DFT results

Q: What does r²SCAN+rVV10 give for FeRbCl4 (I41/a)?
A: The volume is 29.9 Å³ per atom.
As measured, FeRbCl4 (Pnma) has a volume of 31.08 Å³/atom (293 K, diffraction).

Q: What does PBE give for Pt5Sc3 (P63/mmc)?
A: The volume is 17.1 Å³ per atom.

Q: What does r²SCAN+U give for V2OF3 (P21)?
A: The volume is 11.6 Å³ per atom.

Q: What does PBE give for EuPtGe3 (I4mm)?
A: The volume is 20.6 Å³ per atom.
As measured, it has a volume of 20.05 Å³/atom (293 K, diffraction).

Q: What does r²SCAN give for ScZrNiC3 (P4/nmm)?
A: The volume is 11.2 Å³ per atom.

Q: What does r²SCAN give for Pt2LaGe2 (I4/mmm)?
A: The volume is 19.7 Å³ per atom.

Task: estimate the r²SCAN+rVV10 result for K2SO3 (P-3m1).
Answer: volume 17.3 Å³ per atom

Task: estimate the r²SCAN+rVV10 result for TiBr2Cl (P-1).
Answer: volume 26.8 Å³ per atom